First-principles data

an optimally tuned hybrid (PBE-based, with a spin-orbit correction) gives scheelite SrWO4 (I41/a) a calculated band gap indirectness (E_dir − Eg) from the optimally tuned hybrid of 0.00 eV.
r2SCAN gives Y2In (P63/mmc) (remark: the magnetic order is undecided) a maximum local magnetic moment of 0.34 μ_B, a μ_0M_s of 0.00 T, a Fermi-level spin polarization magnitude of 0.00 % and an energy of the lowest non-ferromagnetic order relative to the ferromagnetic state of -2 meV per magnetic atom.
r2SCAN predicts that the CsSrI₃ (130) surface (Cmcm) has a surface energy per unit area of 0.15 J m-2.
r²SCAN+U+rVV10 gives NiSb₂O₆ (P4₂/mnm) a maximum local magnetic moment of 1.71 μ_B, a μ_0M_s of 0.00 T and an energy of the lowest non-ferromagnetic order relative to the ferromagnetic state of -6 meV per magnetic atom. Experiment gives it an ordered moment of 1.6 μB (for Ni, 1.5 K, neutron powder diffraction).
r2SCAN gives BaAu₃Si (I4mm) an atomic volume of 22.6 Å³/atom.
r2SCAN predicts that Zr₄N (Cmce) has a γ (most stable face and termination) of 1.71 J m-2 and an electron work function for the energetically most favorable surface orientation and termination of 3.35 eV.
r2SCAN gives the (001) surface of BaCuTe2 (P21/c) (remark: perhaps lowered by a distortion) a surface energy per unit area of 0.25 J m-2.
r²SCAN+rVV10 gives the Sc₆O₅ (101̄) surface (C2/m) a surface energy per unit area of 1.26 J m-2.